Calculated properties

CdGeO3 (R-3c) (at 20 GPa) was studied in PBEsol+D3, where its cell volume per atom equals 9.5 Å³/atom. Measurements on CdGeO3 (C2/c) at ambient pressure find a volume of 12.98 Å³/atom (diffraction). CdI2-type hafnium(IV) selenide (+1.5% uniaxial strain along [0001]) was studied in r2SCAN+D3(BJ), where its cell volume per atom equals 25.4 Å³/atom. Cd4MnPd5 (#123) (no spin) was studied in HSE06 hybrid DFT (remark: doubtful: the cell isn't fully relaxed), where its cell volume per atom equals 16.4 Å³/atom. Within DFT (PBEsol), TaPd2Cu (Fmmm) (remark: doubtful: it relaxed to a cell whose proportions differ from the given one's by over 8%) is found to have a cell volume per atom of 14.3 Å³/atom.